First-principles data

[DFT (r2SCAN)] NaBiZr2O6 in Imm2 (remark: doubtful): E_form = -2.8 eV per atom
[MACE-MPA-0 (machine-learned potential)] Zr4CO3 in P2/m (remark: doubtful: it relaxed to a cell whose proportions differ from the given one's by over 8%): E_form = -2.1 eV per atom
[hybrid DFT (HSE06)] Ga2AlN2P in P3m1, -2% (11-20) biaxial strain: D(E) averaged from about 0.2 eV below to about 0.2 eV above E_F = 0.029 states/eV per atom
[hybrid DFT (HSE06)] Si3Ge2Sn in I-4m2, -2.4% uniaxial strain along [001]: computed band-gap energy = 0.6 eV
[DFT (r2SCAN)] Ti5Ru in Cmmm, under uniaxial strain of +1% in the [100] direction: lowest zone-center optical phonon frequency (negative if imaginary) = 116.2 cm⁻¹
[CAM-B3LYP] ScTlGeCl6 in P312: computed minimum direct band gap = 7.252 eV
[EAM (force field)] TaNi2Cu in P4/mmm: volume per atom = 13 Å3/atom
[DFT (r2SCAN)] CoPS in Pmn21, +1% uniaxial strain along [100]: lowest zone-center optical phonon frequency (negative if imaginary) = 203.4 cm⁻¹
[r2SCAN+SOC] Zn3Cu in I4/mmm: volume per atom = 13 Å3/atom
[DFT-PBEsol] Rh2CuAl4 in P4/mmm: volume per atom = 15 Å3/atom
[DSH] MgZn3Te4 in Pm: computed band-gap energy = 2.7 eV; vs lab value: MgZn3Te4 (alloy, F-43m): band gap = 2.4 eV (UV-vis-NIR transmittance)
[hybrid DFT (HSE06)] MgBi2O6 in C2/m: volume per atom = 14 Å3/atom
[PBEsol+U+SOC] CeIrSi3 in I4mm, fixed LuIrSi3 cell: D(E) averaged from about 0.2 eV below to about 0.2 eV above E_F = 1.185 states/eV per atom
[DFT-PBEsol] Ga4NPSbAs in I-4: E_form = -0.2 eV per atom
[WC] Rb2TaCl6 in Fm-3m: computed band-gap energy = 0.0 eV
[hybrid DFT (HSE06)] VPd7 in I4/mmm: D(E) averaged from about 0.2 eV below to about 0.2 eV above E_F = 0.420 states/eV per atom, G_H = 71.52 GPa, polycrystalline Young's modulus (Hill) = 190.3 GPa, C11 = 250.3 GPa, C12 = 161.1 GPa, C13 = 153.6 GPa
[hybrid DFT (HSE06)] Sc2ZrCu3 in P4/mmm: computed band-gap energy = 0.0 eV
[rev-vdW-DF2] InB3Sb2As2 in Cm (remark: doubtful: it includes the strain energy of another functional's geometry): E_form = 0.4 eV per atom
[hybrid DFT (HSE06)] Lu2Mg in P63/mmc: volume per atom = 28 Å3/atom
[PBEsol+D3(BJ)] NaBaAs in F-43m (remark: doubtful; without LO-TO splitting): highest optical phonon frequency at Γ = 156 cm⁻¹
[r2SCAN+D3(BJ)] Pt2Se3Te in P3m1, at 1 GPa (remark: without LO-TO splitting): highest optical phonon frequency at Γ = 222 cm⁻¹
[HSEsol] Ca2PdPtGe6 in Amm2: D(E) averaged from about 0.4 eV below to about 0.4 eV above E_F = 0.271 states/eV per atom
[DFT (r2SCAN)] Rb2SrCaAs2 in P-4m2: volume per atom = 37 Å3/atom
[DFT (LDA)] L12 titanium trialuminide: volume per atom = 15 Å3/atom
[hybrid DFT (HSE06)] Zr2Hf3Ir in R-3m: volume per atom = 21 Å3/atom
[r2SCAN+SOC] L12 FePt3 in Pm-3m (remark: not the ground state): D(E) averaged from about 0.4 eV below to about 0.4 eV above E_F = 0.829 states/eV per atom, maximum spin magnetic moment on a single atom = 3.506 Bohr magnetons, maximum on-site orbital magnetic moment (absolute value) = 0.075 Bohr magnetons; vs lab value: ordered moment = 3.3 μB (for Fe)
[vdW-DF-cx] B2 ruthenium monoaluminide in Pm-3m, under uniaxial strain of -4.5% in the [111] direction: volume per atom = 13 Å3/atom; vs lab value: unstrained RuAl (Pm-3m): volume = 13.39 Å³/atom (diffraction)
[PBEsol+DMFT] Co3Si in Pm-3m, -0.75% biaxial strain in the (111) plane: maximum PM-phase persistent d-shell moment = 0.450 Bohr magnetons, largest instantaneous d-shell magnetic moment = 1.488 Bohr magnetons, mass enhancement factor = 1.789
[PBE0+SOC] RbAgZrF6 in P312: computed minimum direct band gap = 6.093 eV
[vdW-DF-cx] VAu7 in Fm-3m: net spin moment = 0.4 μ_B/atom
[LDA (VWN)] alpha-Ta2C in P-3m1, +2.4% shear strain between [11-20] and [1-100] (remark: doubtful): average Fermi velocity = 3.897 10⁵ m/s
[GAM] IrPd2NiGe2 in P-4m2: E_form = -0.4 eV per atom